Computed values

Q: What does DFT (PBEsol) give for SiGe2N4 (space group P21/m) (at 8 GPa)?
A: The volume per atom is 11.3 Å³/atom.

Q: What does DFT (PBEsol) give for Sn2Si4C5Ge (space group P3m1)?
A: The volume per atom is 13.7 Å³/atom.

Task: estimate the PET-OMAD-S (machine-learned potential) result for Ba2PbSnO6 (space group P4/mmm) ((001)-plane biaxial strain: +1.5%).
Answer: volume per atom 15.3 Å³/atom

Q: What does DFT (PBEsol) give for InGaAlSb3 (space group P1) (P1 order with 62% unlike pairs)?
A: The volume per atom is 30.7 Å³/atom.

Q: What does PET-OMat-S+D3(BJ) (machine-learned potential) give for Sr2ZrTiO6 (space group P4/mmm) (P4/mmm order with 33% unlike pairs)?
A: The volume per atom is 13.2 Å³/atom.

Task: estimate the DFT (PBEsol) result for Mg2TiHfO6 (space group R3).
Answer: volume per atom 10.8 Å³/atom

Task: estimate the PW91 result for InGaP2 (space group P3m1) ((0001)-plane biaxial strain: +1.6%).
Answer: volume per atom 24.6 Å³/atom

Q: What does LAK give for HfWO4 (space group P4/mmm)?
A: The volume per atom is 10.5 Å³/atom.

Task: estimate the DFT (PBEsol) result for LuOs2Si2 (space group I4/mmm) ((100)-plane biaxial strain: +1.5%).
Answer: volume per atom 16.4 Å³/atom

Task: estimate the DFT-LDA result for MgGeSi2As4 (space group I-4).
Answer: volume per atom 22.6 Å³/atom

Q: What does PET-OMat-S (machine-learned potential) give for YTaO4 (space group P-4m2) (at 3 GPa)?
A: The volume per atom is 11.5 Å³/atom.
In experiments on YTaO4 (P2/c) at ambient pressure, the volume is 12.25 Å³/atom (diffraction).

Q: What does DFT (PBEsol) give for ZrMoN2 (space group R-3m)?
A: The volume per atom is 10.7 Å³/atom.

Q: What does DFT (PBE) give for Co3PdSi4 (space group R3)?
A: The volume per atom is 11.7 Å³/atom.

Task: estimate the rev-vdW-DF2 result for Se (space group P3221).
Answer: volume per atom 27.5 Å³/atom
Experimentally, Se (P21/c) has a volume of 28.47 Å³/atom (173 K, diffraction).

Q: What does PET-MAD-S 1.6 (machine-learned potential) give for Li2Ca4ZnCd (space group R-3m) (+3% biaxial strain in the (0001) plane)?
A: The volume per atom is 29.0 Å³/atom.

Task: estimate the PET-OMat-S (machine-learned potential) result for MnCoC2O6 (space group R-3) ((0001)-plane biaxial strain: -1.5%).
Answer: volume per atom 10.1 Å³/atom

Q: What does DFT (PBE) give for GaBBi2 (space group P3m1) (+0.8% biaxial strain in the (0001) plane)?
A: The volume per atom is 27.3 Å³/atom.

Task: estimate the MACE-MPA-0 (machine-learned potential) result for NiAs-type FeTe.
Answer: volume per atom 18.5 Å³/atom
In the lab, it shows a volume of 17.67 Å³/atom (diffraction).

Task: estimate the PET-MAD-S 1.6 (machine-learned potential) result for In4PAs2Sb (space group Pm).
Answer: volume per atom 29.2 Å³/atom

Q: What does rSCAN give for Ta3VN4O4 (space group Cm)?
A: The volume per atom is 13.0 Å³/atom.

Task: estimate the r2SCAN meta-GGA result for cubic BAs (space group F-43m).
Answer: volume per atom 13.7 Å³/atom
When it is measured, the volume is 13.63 Å³/atom (diffraction).

Q: What does MACE-MPA-0 (machine-learned potential) give for CuS (space group P42/mmc) (ε_[100] = -0.8%, uniaxial)?
A: The volume per atom is 17.9 Å³/atom.
As measured, unstrained CuS (P63/mmc) has a volume of 17.01 Å³/atom (diffraction).

Q: What does PET-OMat-S (machine-learned potential) give for Zn5S2Se2Te (space group I-4m2)?
A: The volume per atom is 23.3 Å³/atom.

Q: What does GFN1-xTB (tight binding) give for kochkarite (PbBi4Te7) (space group P-3m1) (at 4 GPa)?
A: The volume per atom is 28.9 Å³/atom.

Q: What does DFT (PBEsol) give for B2Al3N5 (space group R3m)?
A: The volume per atom is 8.7 Å³/atom.

Task: estimate the DFT (PBE) result for LaAl4 (space group I4/mmm).
Answer: volume per atom 21.4 Å³/atom

Q: What does PET-OMat-S (machine-learned potential) give for Ti8C5 (space group R-3m) (-0.5% biaxial strain in the (11-20) plane)?
A: The volume per atom is 12.4 Å³/atom.

Q: What does PET-MAD-S 1.6 (machine-learned potential) give for PtNiSi2 (space group Pmn21) ((001)-plane biaxial strain: -2%)?
A: The volume per atom is 13.4 Å³/atom.

Task: estimate the DFT (PBEsol) result for SnSi3 (space group P-4m2).
Answer: volume per atom 23.2 Å³/atom

Q: What does DFT (PBEsol) give for ZrMoO6 (space group Pmm2) ((100)-plane biaxial strain: -3%)?
A: The volume per atom is 14.6 Å³/atom.

Q: What does DFT (PBE) give for TiHfCN (space group P4/mmm) (ε_[001] = -1.6%, uniaxial)?
A: The volume per atom is 11.1 Å³/atom.

Task: estimate the DFT-LDA result for NaBiO3 (space group R3c) (R3c starting geometry).
Answer: volume per atom 13.0 Å³/atom
Experimentally, NaBiO3 (R-3) has a volume of 14.30 Å³/atom (diffraction).